DFT results

HSE06@PBE predicts that In6 O12 W1 (space group R-3, No. 148) (+2.4% uniaxial deformation along [0001]) has a calculated band-gap energy of 3.45 eV.
DFT-HSE06 gives O1 Ti3 (space group P-31c, No. 163) a calculated band-gap energy of 0.00 eV.
Experimentally, Bi1 Cu1 O8 W2 (P1) has a band gap of 1.97 eV (powder, band-edge photoluminescence). TASK predicts that Bi1 Cu1 O8 W2 (space group P1, No. 1) has a calculated band-gap energy of 1.25 eV.
GW (G0W0 from r2SCAN) gives Ag1 Sc1 Se2 (space group C2/m, No. 12) a calculated band-gap energy of 2.37 eV.
DFT-HSE06 predicts that Os1 Rh8 Ru1 (space group P2/m, No. 10) (-3% biaxial (100) strain at constant perpendicular cell length) has a calculated band-gap energy of 0.00 eV.
HSE06+D3(BJ) predicts that Ag1 C4 N3 (space group Ima2, No. 46) (-0.8% biaxial strain parallel to (010)) has a calculated band-gap energy of 4.63 eV.
DFT-PBEsol gives Nb3 Pd1 (space group Pm-3n, No. 223) a calculated band-gap energy of 0.00 eV.
HSEsol gives O1 Sb2 Yb4 (space group I4/mmm, No. 139) (in the Eu4Sb2O lattice) (remark: 4f levels left out) a calculated band-gap energy of 1.16 eV.
Measurements on Hf1 Se2 (P-3m1) find a band gap of 1.24 eV (300 K, transmittance and thermoreflectance). LDA (VWN) predicts that Hf1 Se2 (space group P6_3/mmc, No. 194) has a calculated band-gap energy of 0.00 eV.
GW (G0W0 from r2SCAN) predicts that LaSiO (space group R-3m) has a calculated band-gap energy of 0.96 eV.
DFT (LDA) gives ordered Hf0.5Zr0.5Zn2 (space group Immm, No. 71) a calculated band-gap energy of 0.00 eV.
DFT-r2SCAN predicts that Al3 Ni1 Pt2 (space group R3m, No. 160) has a calculated band-gap energy of 0.00 eV.
In the lab, unstrained In6 S7 (P21/m) shows a band gap of 0.64 eV (single crystal, electrical conductivity and Hall coefficient against temperature). DFT-r2SCAN gives In6 S7 (space group P2_1/m, No. 11) (ε = +1.6% along [010], all other strain components zero) a calculated band-gap energy of 0.51 eV.
PBEsol+U+SOC predicts that O2 Pr2 Zr1 (space group I4/mmm, No. 139) has a calculated band-gap energy of 0.00 eV.
rVV10+U predicts that Bi1 Fe2 O6 Sc1 (space group R3, No. 146) (spin-paired calculation) (remark: doubtful: so small a gap may close between the k-points) has a calculated band-gap energy of 0.02 eV.
DFT-PBEsol gives Au3 Cu1 La2 Pb4 (space group P-4m2, No. 115) a calculated band-gap energy of 0.00 eV.
rMGGAC gives ordered Mg0.25Cd0.75S0.5Se0.5 (space group R3m, No. 160) (+1% biaxial strain parallel to (0001)) a calculated band-gap energy of 1.30 eV.
DFT (LDA) predicts that B2 Ge1 Hg1 O6 (space group R-3, No. 148) (-1.5% biaxial strain parallel to (11-20)) has a calculated band-gap energy of 2.29 eV.
DFT-HSE06 predicts that Ba1 Li1 Lu1 S2 Te1 (space group Cmcm, No. 63) has a calculated band-gap energy of 1.88 eV.
HSE06@PBE gives Cs2HI (space group P4/mbm) (+1% biaxial strain in the (001) plane) a calculated band-gap energy of 3.82 eV.
DFT-HSE06 gives ordered Si0.3Ge0.7 (space group I-4m2, No. 119) a calculated band-gap energy of 0.95 eV.
rev-vdW-DF2 gives Al1 Ga2 N2 P1 (space group P6_3mc, No. 186) (-4.5% uniaxial deformation along [1-100]) a calculated band-gap energy of 0.00 eV.
revPBE0 gives Cs3 Ga1 O6 Tl2 (space group C2/m, No. 12) a calculated band-gap energy of 3.13 eV.
DFT-HSE06 gives RuCo2CuNiAl5 (space group Amm2) a calculated band-gap energy of 0.00 eV.
MS-PBEl gives AlGa3AsSb3 (space group P3m1) (+2% biaxial strain in the (0001) plane) a calculated band-gap energy of 0.00 eV.
r2SCAN+D3(BJ)-ATM gives C12H8O4S4 (space group C222_1, No. 20) (+2.4% biaxial strain parallel to (001)) a calculated band-gap energy of 1.67 eV.
HSE06+D3 gives Al1 In1 Se3 (space group Cmc2_1, No. 36) a calculated band-gap energy of 2.11 eV.
HSE06+D3 gives C12H12Br2Cl2CuN2 (space group P-1) (+1.5% biaxial strain in the (001) plane) a calculated band-gap energy of 2.90 eV.
HSEsol gives Ba2 Cu1 Pt3 Sn4 (space group P-4m2, No. 115) (under an applied pressure of 1 GPa) a calculated band-gap energy of 0.00 eV.
DFT-PBEsol predicts that Mo2 Pt2 W1 (space group I4mm, No. 107) (in the WMo2Co2 lattice) has a calculated band-gap energy of 0.00 eV.
GW (G0W0 from r2SCAN) gives Cl6 Cu2 In1 Tl1 (space group R-3, No. 148) (-0.75% uniaxial deformation along [11-20]) a calculated band-gap energy of 2.75 eV.
DFT-r2SCAN gives K2 Se1 Sn1 Te1 (space group P2_1/m, No. 11) (+0.75% uniaxial deformation along [010]) a calculated band-gap energy of 1.06 eV.